First-principles data

compound; space group; case; functional; remark; result; expt.
orthorhombic ordered Mg₀.₄Cd₀.₆S₀.₄Te₀.₆; Imm2, #44; -; evGW0@r2SCAN; -; theoretical E_gap 2.2 eV; -
In3B3As4Sb2; P3m1; -; PET-OMat-S (machine-learned potential); without LO-TO splitting; highest phonon wavenumber at q = 0 (without LO–TO splitting) 585 1/cm; -
BaCaPbBi; Pmmm; -; DFT (PBEsol); -; wavenumber of the lowest-lying optical phonon at the Brillouin zone centre (negative if imaginary) 42.47 1/cm; -
tetragonal CsRbTe; P4₂/mmc, #131; -; DFT (PBEsol); -; "wavenumber of the lowest-lying optical phonon at the Brillouin zone centre (negative if imaginary) 40.63 1/cm; orientationally averaged electronic relative permittivity εr,∞ 3.595; orientationally averaged refractive index in the long-wavelength limit 1.896; refractive index difference ne − no 0.000"; -
monoclinic SiO₂; P2₁/c, #14; -; DFT (r2SCAN); -; average volume per atom 14 Å3/atom; SiO2 (P3221): volume 12.57 Å³/atom (diffraction)
cubic Ba₂SrSO₆; Fm3̄m, #225; under an applied pressure of 1.5 GPa; DFT (PBEsol); -; "wavenumber of the lowest-lying optical phonon at the Brillouin zone centre (negative if imaginary) 115.8 1/cm; orientationally averaged electronic relative permittivity εr,∞ 4.203; orientationally averaged refractive index in the long-wavelength limit 2.050; refractive index difference ne − no 0.000"; -
monoclinic InB₃N₄; Cm, #8; -; SevenNet-l3i5 (machine-learned potential); -; formation enthalpy -0.6 eV per atom; -
tetragonal Ti₂CuIn; P4/mmm, #123; -; HISS; -; "density of electronic states g(E) within roughly 0.2 eV on either side of the Fermi level 0.412 states/eV per atom; spin polarisation near the Fermi level 19.89 %"; -
tetragonal Zr₂MoAu; P4/mmm, #123; -; PET-MAD-S 1.6 (machine-learned potential); -; formation enthalpy -0.4 eV per atom; -
ZrAsSe; Immm; -; DFT (LDA); -; density of electronic states g(E) within roughly 0.2 eV on either side of the Fermi level 0.133 states/eV per atom; -
orthorhombic MgZn₂S₂Te; Imm2, #44; uniaxial strain ∥ [100]: -2.4%, transverse dimensions constant; DD-r2SCANH; -; theoretical E_gap 2.4 eV; -
rhombohedral CsScSeTe; R3m, #160; -; DFT (PBEsol); -; "elastic constant C13 21.20 GPa; elastic constant C33 80.12 GPa; elastic constant C44 19.94 GPa; Poisson's ratio from the Hill-averaged bulk and shear moduli 0.264; aggregate compressional wave velocity VP 3.530 km s⁻¹; transverse wave speed cT in a polycrystalline solid 2.000 km s⁻¹"; -
monoclinic FePtNi₁₀; C2/m, #12; -; PBEsol+SOC; -; "density of electronic states g(E) within roughly 0.4 eV on either side of the Fermi level 1.309 states/eV per atom; highest spin moment of any atom 2.917 μ_B; maximum absolute local orbital moment 0.096 μ_B"; -
Ti2Co3; I4/mmm; on the lattice of Fe2Co3; DFT (r2SCAN); -; magnetization M 0.5 μB/atom; -
tetragonal ordered Sn₀.₂₅Ge₀.₇₅; P4̄m2, #115; (001) in-plane biaxial strain of +1%, no out-of-plane cell relaxation; DFT (r2SCAN); -; "density of electronic states g(E) within roughly 0.2 eV on either side of the Fermi level 0.039 states/eV per atom; strain energy Es 1.919 meV/atom; mean in-plane stress σ∥ (positive = tensile) 1.348 GPa"; -
cubic CrFe₄Pt; F4̄3m, #216; -; rVV10; doubtful; formation enthalpy 0.0 eV per atom; -
rhombohedral TaMo₆; R3̄m, #166; ε_biax = -1% in the (0001) plane; hybrid DFT (HSE06); -; average volume per atom 16 Å3/atom; -
MoNb4CN4; P3m1; -; TASK; -; density of electronic states g(E) within roughly 0.2 eV on either side of the Fermi level 0.214 states/eV per atom; -
orthorhombic PbZn₃Se₂Te₂; Amm2, #38; -; DFT (r2SCAN); without LO-TO splitting; highest phonon wavenumber at q = 0 (without LO–TO splitting) 213 1/cm; -
tetragonal InAl₂P₂As; I4̄m2, #119; -; PBEsol on HSE06 bands+SOC; -; "isotropic average of the electron mobility at T = 300 K 334.4 cm²/(V s); electron mobility in the ab plane at 300 K 307.7 cm²/(V s); electron mobility along the c axis at 300 K 387.8 cm²/(V s); hole mobility μh at 300 K (averaged over directions) 220.6 cm²/(V s); hole mobility in the ab plane at 300 K 240.3 cm²/(V s); μh along c at 300 K 181.2 cm²/(V s)"; -
orthorhombic ordered CsBa₀.₂₅Sr₀.₇₅As₀.₅Sb₀.₅; Fmm2, #42; -; PET-OMAD-S+D3(BJ) (machine-learned potential); -; formation enthalpy -0.8 eV per atom; -
tetragonal Mn₂OsAl₃; P4/mmm, #123; -; MACE-MPA-0 (machine-learned potential); -; formation enthalpy -0.3 eV per atom; -
cubic SrPdAg₄; F4̄3m, #216; -; DFT (PBEsol); without LO-TO splitting; highest phonon wavenumber at q = 0 (without LO–TO splitting) 246 1/cm; -
orthorhombic ordered Mg₀.₂Zn₀.₈S₀.₆Te₀.₄; Imm2, #44; uniaxially strained by -1% along [100]; vdW-DF3-opt1; -; theoretical lowest direct bandgap 0.955 eV; -
rhombohedral ScGa₂AlO₆; R3̄, #148; -; MACE-MPA-0 (machine-learned potential); -; "G_VRH 90.88 GPa; Hill Young's modulus EH 229.7 GPa; elastic constant C11 347.3 GPa; elastic constant C12 133.0 GPa; elastic constant C13 69.88 GPa; elastic constant C33 254.0 GPa"; -
hexagonal ordered ScTe₀.₅Se₀.₅; P6̄m2, #187; -; DFT (r2SCAN); -; "calculated density 5.335 g/cm^3; avg. NN distance rNN 2.816 Å; lattice constant a 3.948 Å; unit-cell edge length c 6.837 Å; closest interatomic contact involving scandium 2.780 Å"; -
tetragonal LaAgN; P4/nmm, #129; -; HISS; without LO-TO splitting; highest phonon wavenumber at q = 0 (without LO–TO splitting) 438 1/cm; -
monoclinic TiO₂; C2/m, #12; -; DFT (PBEsol); without LO-TO splitting; highest phonon wavenumber at q = 0 (without LO–TO splitting) 789 1/cm; TiO2 (rutile, P42/mnm): highest zone-centre phonon 24.78 THz, or 826.6 cm⁻¹ (B2g mode, Raman scattering)
BaSrF2; R-3m; +1.5% biaxial strain in the (0001) plane; DFT (r2SCAN); -; "lattice constant a 4.516 Å; unit-cell edge length c 19.67 Å; calculated density 3.771 g/cm^3; avg. NN distance rNN 2.505 Å; minimum distance from Ba to its nearest neighbors 2.743 Å; longest Ba bond length in the first coordination shell 2.743 Å"; -
tetragonal AgCuZnGeTe₄; I4̄, #82; -; DFT (PBEsol); -; "density of electronic states g(E) within roughly 0.2 eV on either side of the Fermi level 0.122 states/eV per atom; G_VRH 19.22 GPa; Hill Young's modulus EH 51.39 GPa; elastic constant C11 69.22 GPa; elastic constant C12 43.13 GPa; elastic constant C13 44.78 GPa"; -
rhombohedral Zr₂Hf₃Ir; R3̄m, #166; -; DFT (r2SCAN); without LO-TO splitting; highest phonon wavenumber at q = 0 (without LO–TO splitting) 209 1/cm; -
rhombohedral ordered ZnS₀.₈Te₀.₂; R3m, #160; -; PET-MAD-S 1.6 (machine-learned potential); -; compression modulus 68 GPa; -